Computed values

Crystal, Space group, Case, Functional, Remark, Result, measured
Cd3ZnS3Se, Ima2, "neutral O interstitial, 32-atom cell", DFT-HSE06, -, theoretical largest energy gap near the Fermi level 2.011 eV; theoretical HOMO-LUMO gap 2.011 eV, -
hexagonal TlSr₂AsI₂, "P-6m2, No. 187", under +0.75% of biaxial strain in the (0001) plane (on the ordered crystal's own axes), DFT-PBEsol, -, theoretical largest energy gap near the Fermi level 0.341 eV; theoretical HOMO-LUMO gap 0.341 eV, -
rutile MgF2, P42/mnm, "O substituting for F, 1 in 16", PBE0@PBE, doubtful, theoretical largest energy gap near the Fermi level 5.104 eV, undoped MgF2 (P42/mnm): band gap = 12.4 eV (reflectance)
4H-zinc monosulfide, -, "neutral S self-interstitial, 32-atom cell", DFT-HSE06, -, theoretical largest energy gap near the Fermi level 2.525 eV; theoretical HOMO-LUMO gap 2.525 eV, "undoped ZnS (4H, P63mc): band gap = 3.85 eV"
trigonal Zn₅CdO₆, "P3m1, No. 156", "Cu substitutional on Zn (site 1 of 5), 1 in 15", DFT-r2SCAN, -, theoretical largest energy gap near the Fermi level 0.293 eV; theoretical HOMO-LUMO gap 0.000 eV, -
Ga5PAs4, Cm, -, DFT-PBE, -, theoretical largest energy gap near the Fermi level 0.746 eV; theoretical HOMO-LUMO gap 0.746 eV, "GaP0.2As0.8 (alloy, F-43m): band gap = 1.67 eV (polycrystal, 1e+17 carriers per cm³, 300 K, direct, electroreflectance)"
hexagonal RuLiN, "P6₃mc, No. 186", under +1.6% of biaxial strain in the (0001) plane (on the ordered crystal's own axes), GLLB-SC, -, theoretical largest energy gap near the Fermi level 0.557 eV; theoretical HOMO-LUMO gap 0.557 eV, -
trigonal Al₂Ga₄P₃As₃, "P3m1, No. 156", -, DFT-HSE06, -, theoretical largest energy gap near the Fermi level 1.678 eV; theoretical HOMO-LUMO gap 1.678 eV, -
wurtzite copper monoiodide, -, "Se substitutional on I, 1 in 18", DFT-PBE, -, theoretical largest energy gap near the Fermi level 1.161 eV; theoretical HOMO-LUMO gap 0.000 eV, undoped CuI (F-43m): band gap = 3.0 eV
In3GaP4, P-43m, -, HSE06@PBE, -, theoretical largest energy gap near the Fermi level 1.477 eV; theoretical HOMO-LUMO gap 1.477 eV, "In0.75Ga0.25P (P63mc): band gap = 1.6 eV (nanostructure, 10 K, photoluminescence assigned to band-to-band emission)"
Ge2Si3, C2/m, "Ga substituting for Si (next to 4 Ge), 1 in 18", DFT-PBEsol, "doubtful: the k-points may have missed a band edge, or a crossing of bands", theoretical largest energy gap near the Fermi level 0.301 eV, -
orthorhombic ZnCd₂MgS₂O₂, "Amm2, No. 38", -, HSE06@PBE, -, theoretical largest energy gap near the Fermi level 2.225 eV; theoretical HOMO-LUMO gap 2.225 eV, -